According to r²SCAN, Na6InSn2 in R-3m has a free-carrier plasma frequency of 2.19 eV, a Fermi-surface rms average of v$_F$ of 3.93 ×10⁵ m/s, a ρ$_0$ × λ of 43.7 ×10⁻¹⁶ Ω m², a lowest free-carrier plasma energy of 2.16 eV, a largest intraband plasma frequency of 2.24 eV and a ρλ product along the best axis of 43.6 ×10⁻¹⁶ Ω m².

At the r²SCAN+rVV10 level, C$_{15}$H$_{16}$O$_3$S in Pc, No. 7 shows a C 2p orbital occupancy per atom of 2.8, an occupied C 2p band centre relative to the VBM of -5.22 eV, a H 1s orbital occupancy per atom of 0.7, an occupied H 1s band centre relative to the VBM of -5.93 eV, an O 2p orbital occupancy per atom of 4.4 and an occupied O 2p band centre relative to the VBM of -4.25 eV.

According to r²SCAN, strontium iridium palladium nitride (Sr$_2$IrPdN) in P4/mmm, No. 123 has an abs(C$_Q$) for N of 2.27 MHz and a highest zero-field quadrupole resonance frequency of the N nuclei of 1.70 MHz.

At the r²SCAN level, Nb$_4$SnC$_2$As in P$\bar{6}$m2, No. 187 shows an abs(C$_Q$) for As of 31.3 MHz and a highest zero-field quadrupole resonance frequency of the As nuclei of 15.7 MHz.

According to HSE06, Zn$_2$P$_2$Se$_6$ in C2/m, No. 12 has a calculated min. direct gap of 2.55 eV and a calculated electronic band gap E$_g$ with SOC included of 2.17 eV.

At the r²SCAN+U level, rubidium vanadium fluoride (Rb$_4$V$_3$F$_{10}$) in I4/mmm, No. 139 shows a shortest V–F bond length of 2.08 Å and a shortest Rb–F bond length of 2.80 Å.

At the r²SCAN level, Y$_5$CS$_5$ in C2/m, No. 12 shows an Y 4d partial density of states at the Fermi level per eV per Y atom of 0.36, a C 2p partial density of states at the Fermi level per eV per C atom of 0.062 and a S 3p partial density of states at the Fermi level per eV per S atom of 0.030.

At the r²SCAN level, titanium palladium selenide (Ti$_6$PdSe$_2$) in P$\bar{6}$2m, No. 189 shows a Ti 3d orbital occupancy per atom of 3.0, a Ti 3d-band center vs. E$_F$ (occupied states) of -1.64 eV, a Pd 4d orbital occupancy per atom of 9.0, a Pd 4d-band center vs. E$_F$ (occupied states) of -4.61 eV, a Se 4p orbital occupancy per atom of 4.5 and a Se 4p-band center vs. E$_F$ (occupied states) of -5.88 eV.

At the r²SCAN level, barium calcium platinum oxide (BaCa$_2$PtO$_5$) in Immm, No. 71 shows an E(VB) − E(VB−1) of 0.13 eV.

At the r²SCAN shifted to the HSE06 gap level, silver copper sulfide (AgCuS) in Cmcm, No. 63 shows a calculated absorption edge offset above E$_g$ of 0.29 eV, a direct absorption edge (α = 10 μm⁻¹) of 2.31 eV, an α at 589 nm (direct transitions only) of 7.4 per μm and an ideal PCE at 0.5 μm absorber thickness (direct transitions only) of 25.3 %.

At the r²SCAN level, Y2CuGa3 in Fmmm shows a perceptual lightness L* of 72, a CIELAB a* (+ red, − green) of 10, a CIELAB yellow-blue coordinate b* of 4 and a colour coordinate C* (CIELAB) of 11.

According to r²SCAN+U+rVV10, CrHBr4 in C2/c has a Cr 3d orbital occupancy per atom of 4.5, an occupied Cr 3d band centre relative to the VBM of -2.25 eV, a H 1s orbital occupancy per atom of 0.6, an occupied H 1s band centre relative to the VBM of -5.30 eV, a Br 4p orbital occupancy per atom of 5.3 and an occupied Br 4p band centre relative to the VBM of -1.91 eV.

According to r²SCAN, intermetallic Ca$_2$Zn$_{10}$Al in Pnnm, No. 58 has a principal EFG component V$_{zz}$ at the Ca site of 2.38 ×10²¹ V/m², a η of the EFG at Ca of 0.10, an abs(C$_Q$) for Ca of 2.35 MHz, a highest zero-field quadrupole resonance frequency of the Ca nuclei of 0.502 MHz, a principal EFG component V$_{zz}$ at the Al site of -1.94 ×10²¹ V/m² and a η of the EFG at Al of 0.14.

At the r²SCAN+rVV10 level, holmium iron antimonide (Ho$_6$FeSb$_2$) in P$\bar{6}$2m, No. 189 shows a cell volume per atom of 26.1 Å^3/atom. Experiment gives it a volume of 26.04 Å³/atom (diffraction).

According to r²SCAN + SOC, NaTlS2O7 in P-1 has a magnitude of the valence-band spin splitting of 0.00 meV, a linear-in-k valence-band spin-splitting parameter of 0.00 eV Å, a conduction-band spin splitting Δ$_c$ of 0.00 meV and a conduction-band spin-splitting coefficient α of 0.00 eV Å.

At the r²SCAN level, intermetallic Y$_3$Sc$_2$ in C2/c, No. 15 shows an Y 4d partial density of states at the Fermi level per eV per Y atom of 0.81 and a Sc 3d partial density of states at the Fermi level per eV per Sc atom of 0.87.

According to r²SCAN, intermetallic LaMg$_3$Rh$_8$ in R3m, No. 160 has a free-carrier plasma frequency of 4.34 eV, a Fermi-surface rms average of v$_F$ of 3.86 ×10⁵ m/s, a ρ$_0$ × λ of 10.9 ×10⁻¹⁶ Ω m², a lowest free-carrier plasma energy of 4.04 eV, a largest intraband plasma frequency of 4.48 eV and a ρλ product along the best axis of 10.4 ×10⁻¹⁶ Ω m².

According to r²SCAN, NaAg2AcF8 in I422 has a magnetization M of 0.00 μ_B/atom.

At the r²SCAN level, intermetallic Fe$_2$NiIr$_5$ in I4/mmm, No. 139 shows a shortest Fe–Ir bond length of 2.65 Å, a nearest-neighbour spacing d(Ir–Ir) of 2.65 Å and a shortest Ni–Ir bond length of 2.65 Å.

At the r²SCAN level, CsBi(SO4)2 in R-3 shows an ab-plane hole mass of 9.7 mₑ and a c-axis hole mass m$_h$,c of 12 mₑ.

According to r²SCAN+rVV10 shifted to the HSE06 gap, Zn$_2$Sn$_2$As$_3$P in C2, No. 5 has a calculated absorption edge offset above E$_g$ of 0.08 eV, a direct absorption edge (α = 10 μm⁻¹) of 2.15 eV, an α at 589 nm (direct transitions only) of 9.0 per μm and an ideal PCE at 0.5 μm absorber thickness (direct transitions only) of 28.2 %.

At the r²SCAN level, Ag$_2$TeF$_6$ in P4$_2$/mnm, No. 136 shows a heat of formation of -1.69 eV per atom.

At the r²SCAN+rVV10 level, CsPuSnTe3 in P21/m shows an electron DOS effective mass of 12 mₑ, an effective density of states at the conduction band edge at 300 K of 1e+21 cm⁻³, an energy separation to the next conduction band of the same spin of 0.00 eV, an energy separation to the opposite-spin conduction band minimum of 0.32 eV, a m$_h$* of 2.3 mₑ and a valence band DOS mass of 2.1 mₑ.

At the r²SCAN+rVV10 level, the 237Np Mössbauer parameters of potassium neptunium selenide (K$_2$NpSe$_3$) in C2/m, No. 12 shows a Np Mössbauer shift δ (w.r.t. NpAl$_2$) of 0.00 mm/s.

At the r²SCAN level, Co$_3$(N$_2$H$_4$)$_2$(N$_3$)$_6$ in P2$_1$/c, No. 14 shows a cell volume per atom of 10.8 Å^3/atom. Experimentally, it has a volume of 11.05 Å³/atom (293 K, diffraction).

According to r²SCAN, NbMnGaC in P-3m1 has a heat of formation of -0.35 eV per atom.

At the r²SCAN+rVV10 level, Y$_5$AsTe$_4$ in I4/mmm, No. 139 shows a heat of formation of -1.63 eV per atom.

According to r²SCAN+rVV10, rubidium cerium copper telluride (RbCe$_2$CuTe$_4$) in Cmcm, No. 63 has a formation energy relative to the convex hull of 12 meV atom⁻¹, a cohesive energy E$_c$ of 4.35 eV per atom, a crystallographic density D$_x$ of 5.70 g cm⁻³ and an energy of formation including the spin-orbit interaction of -1.366 eV per atom.

At the r²SCAN level, intermetallic Co$_3$Ni$_2$Ir$_4$ in C2/m, No. 12 shows a product of resistivity and electron mean free path along the least favourable axis of 13.6 ×10⁻¹⁶ Ω m² and a transport spin polarization P$_t$ of 17 %.

According to r²SCAN, intermetallic Sr$_3$Pd$_2$Ag$_4$ in C2/m, No. 12 has a stiffness matrix element C$_{44}$ of 18.4 GPa, a stiffness matrix element C$_{55}$ of 19.2 GPa, a stiffness matrix element C$_{66}$ of 18.2 GPa, a stiffness matrix element C$_{15}$ of -10.7 GPa, a stiffness matrix element C$_{25}$ of -17.2 GPa and a stiffness matrix element C$_{35}$ of -12.5 GPa.

According to r²SCAN, intermetallic InGa$_2$Al$_2$ in C2/m, No. 12 has a heat of formation of 0.07 eV per atom.

According to r²SCAN, intermetallic MgCu$_5$Ga$_7$ in Imm2, No. 44 has a density of states at the Fermi level of 0.25 per eV per atom.